DFT results

r2SCAN+U predicts that Fe₃VO₆ [C2/m] has a mean atomic volume of 11 Å^3/atom.
DFT-r2SCAN gives Li₄TeO₅ [P1̄] a mean atomic volume of 9 Å^3/atom. Measurements on it find a volume of 9.12 Å³/atom (diffraction).
DFT-r2SCAN predicts that KCu₂NbS₄ [Pma2] has a mean atomic volume of 25 Å^3/atom.
r2SCAN+U gives MnCrGeO₆ [Pmn2₁] a mean atomic volume of 9 Å^3/atom.
DFT-r2SCAN predicts that CmTa4C5 [R-3m] has a mean atomic volume of 12 Å^3/atom.
r2SCAN+rVV10 predicts that RbScBr₃ [P6₃/mmc] has a mean atomic volume of 31 Å^3/atom.
DFT-r2SCAN gives LiMnF₃ [P1] a mean atomic volume of 11 Å^3/atom.
DFT-PBE predicts that ScSi3 [Pm-3m] has a mean atomic volume of 16 Å^3/atom.
DFT-r2SCAN predicts that LiBe₃BO₅ [P1] has a mean atomic volume of 7 Å^3/atom.
r2SCAN+rVV10 gives Ca(OH)2 [P21/c] a mean atomic volume of 9 Å^3/atom. When Ca(OH)2 (P-3m1) is measured, the volume is 10.96 Å³/atom (diffraction).
DFT-r2SCAN predicts that LiBiF6 [P42/m] has a mean atomic volume of 16 Å^3/atom. In experiments on LiBiF6 (R-3), the volume is 13.55 Å³/atom (diffraction).
optB86b-vdW predicts that IrSeI [P2₁/c] (no spin) has a mean atomic volume of 23 Å^3/atom.
DFT-r2SCAN predicts that K₂P₄O₁₁ [C2] has a mean atomic volume of 16 Å^3/atom.
DFT-r2SCAN predicts that LiSr₂CoN₂ [P4₂/mnm] has a mean atomic volume of 18 Å^3/atom.
DFT-PBE gives PaB₄ [P4/mbm] a mean atomic volume of 10 Å^3/atom.
DFT-r2SCAN gives Mn₃NiC [Pm3̄m] a mean atomic volume of 12 Å^3/atom.